Simulation summary

Compound  Symmetry  System  Method  Result  experiment
Ge₃N₈Si₂Zr  Pm, No. 6  -  MACE-MPA-0 (machine-learned potential)  volume 12.8 A^3/atom  -
Co₅CuNi₂  P3m1, No. 156  -  PBE  calculated electronic band gap 0.00 eV  -
As₄Mg₄RbSc  P2/m, No. 10  -  r2SCAN+rVV10  directional harmonic mean hole mass ⟨1/mh*⟩⁻¹ 0.248 m0  -
Mo₃ReS₈  P6̄m2, No. 187  -  PBE+D3(BJ)  lattice constant a 3.144 angstrom; unit-cell edge length c 23.97 angstrom; calculated density 5.911 g cm⁻³; mean NN distance 2.398 angstrom; shortest center-to-vertex distance in the S coordination polyhedron 2.396 angstrom; longest center-to-vertex distance in the S coordination polyhedron 2.400 angstrom  -
AlInN₆Sc₄  Cm, No. 8  -  WC  directional harmonic mean hole mass ⟨1/mh*⟩⁻¹ 0.621 m0  -
lithium bismuthate  R3̄c, No. 167  -  revPBE  lowest Γ-point phonon frequency excluding acoustic modes (imaginary reported as negative) -166.7 1/cm  -
ZnIn6GeN8  P3m1  +3.38% shear strain between [1-100] and [0001]  PBE  mean NN distance 2.040 angstrom; shortest center-to-vertex distance in the Zn coordination polyhedron 2.033 angstrom; longest center-to-vertex distance in the Zn coordination polyhedron 2.068 angstrom  -
praseodymium cuprate  I4/mmm, No. 139  -  PBEsol  lattice constant a 3.911 angstrom; unit-cell edge length c 11.70 angstrom; calculated density 7.596 g cm⁻³; mean NN distance 2.158 angstrom  a = 3.962, c = 12.236 Å (293 K, neutron powder diffraction)
CdSeSnTe  P6̄m2, No. 187  -  LDA  enthalpy of formation -0.04 eV/atom  -
HfPdSi  Pnma  at 5 GPa  PET-MAD-S 1.6+D3(BJ) (machine-learned potential)  volume 15.3 A^3/atom  HfPdSi (Pnma) at ambient pressure: volume = 16.05 Å³/atom (diffraction)
MoNbP₄Ta₂  P3m1, No. 156  -  PBEsol  volume 15.2 A^3/atom  -
8H-zinc sulphide  P6₃mc, No. 186  (0001)-plane biaxial strain: -1.6%  r2SCAN  CBM effective mass 0.20 m0  unstrained ZnS (F-43m): electron mass = 0.2 m_e (infrared cyclotron resonance in pulsed fields)
Ga4P3As  Amm2  +0.75% uniaxial strain along [100]  GFN1-xTB (tight binding)  volume 22.9 A^3/atom  -
GeHfO₆Sr₂  Fm3̄m, No. 225  -  MACE-MPA-0 (machine-learned potential)  modulus of rigidity (Hill average) 100.0 GPa; VRH Young's modulus 249.7 GPa; c11 297.8 GPa; c12 99.04 GPa; c44 100.4 GPa  -
delta-MoN  P63mc  +0.8% biaxial strain in the (0001) plane  r2SCAN  strain perpendicular to the (0001) plane -0.486 %  -
tetragonal potassium hydrogen difluoride  -  under uniaxial strain of +1.5% in the [100] direction, other dimensions fixed  PBE  lowest Γ-point phonon frequency excluding acoustic modes (imaginary reported as negative) 100.1 1/cm; relative permittivity εr (electronic contribution, averaged over directions) 1.865; n∞ (orientational average) 1.365  unstrained KHF2 (I4/mcm): refractive index = 1.352 (at 589 nm, middle principal value)